DFT results

When Hg3Ca3As2P in P-6, No. 174 is calculated with PBE, the atomic volume is 24.4 Å³ per atom. When Zr2LaKSe6 in P4/mmm, No. 123 (3 GPa) is calculated with PET-OMat-S (machine-learned potential), the atomic volume is 27.4 Å³ per atom. When SnZnPbSe4 in I-4, No. 82 ([001] axis strained uniaxially by -1%) is calculated with PET-OMAD-S (machine-learned potential), the atomic volume is 29.9 Å³ per atom. When NaMgAs in P4/nmm (+0.75% uniaxial strain along [001]) is calculated with PBE, the atomic volume is 23.5 Å³ per atom. Experimentally, unstrained NaMgAs (P4/nmm) has a volume of 23.26 Å³/atom (diffraction). We ran PET-OMAD-S (machine-learned potential) on AgP2 in P21/c, No. 14 and found that its atomic volume is 18.3 Å³ per atom. Experimentally, it has a volume of 18.76 Å³/atom (diffraction). When YSeH in P-6m2, No. 187 ([11-20] axis strained uniaxially by +1.2%) is calculated with PET-OMAD-S+D3(BJ) (machine-learned potential), the atomic volume is 15.5 Å³ per atom. When cubic diamond (C) is calculated with LDA, the atomic volume is 5.5 Å³ per atom. When it is measured, the volume is 5.67 Å³/atom (323 K, diffraction). We ran r2SCAN+D3(BJ) on hexagonal GaTe and found that its atomic volume is 30.4 Å³ per atom. Measurements on GaTe (C2/m) find a volume of 29.94 Å³/atom (diffraction). When Al2Ga3NP4 in R3m, No. 160 is calculated with PBEsol, the atomic volume is 18.4 Å³ per atom. When Cu2Mg in I4/mmm, No. 139 ([100] axis strained uniaxially by +3%) is calculated with PBE, the atomic volume is 14.4 Å³ per atom. Experimentally, unstrained Cu2Mg (Fd-3m) has a volume of 14.42 Å³/atom (diffraction). When InLi3 in I4/mmm, No. 139 is calculated with PBEsol, the atomic volume is 17.9 Å³ per atom. We ran PBE on Zn2FePd in P4/mmm, No. 123 and found that its atomic volume is 13.7 Å³ per atom. When ZrSi2O6 in C222 (at 1.5 GPa) is calculated with r2SCAN+SOC, the atomic volume is 16.8 Å³ per atom. We ran r2SCAN on PbZrBa2O6 in P4/mmm, No. 123 and found that its atomic volume is 15.4 Å³ per atom. We ran r2SCAN+D3(BJ) on Sn2ZrS6 in C2/m, No. 12 (ε_biax = -1.5% in the (001) plane) and found that its atomic volume is 22.6 Å³ per atom. When PdCo3Si4 in R3, No. 146 (ε_biax = -1% in the (10-10) plane) is calculated with GFN1-xTB (tight binding), the atomic volume is 12.2 Å³ per atom. When AlBN2 in Pmc21, No. 26 is calculated with CHGNet 0.3.0+D3(BJ) (machine-learned potential), the atomic volume is 8.0 Å³ per atom. When ordered Mg0.2Zn0.8O in R3m, No. 160 (ε_biax = +1.5% in the (0001) plane) is calculated with PBE, the atomic volume is 12.6 Å³ per atom. We ran EAM (force field) on CuAl2 in C2/m, No. 12 (ε_biax = +1% in the (001) plane) and found that its atomic volume is 13.7 Å³ per atom. As measured, unstrained CuAl2 (I4/mcm) has a volume of 14.96 Å³/atom (diffraction). We ran MACE-MPA-0 (machine-learned potential) on C2GeSi5 in Cm and found that its atomic volume is 15.3 Å³ per atom. We ran LDA on TaBiCa2O6 in I4/m, No. 87 and found that its atomic volume is 13.5 Å³ per atom. We ran PBE on ordered Cd0.5Mg0.5S0.5Se0.5 in Pmm2, No. 25 and found that its atomic volume is 26.3 Å³ per atom. When HgCd5S5Se in P31m, No. 157 is calculated with Stillinger-Weber (force field), the atomic volume is 25.3 Å³ per atom. When ordered In0.5Ga0.5S in P63mc, No. 186 is calculated with PBE+D3, the atomic volume is 24.2 Å³ per atom.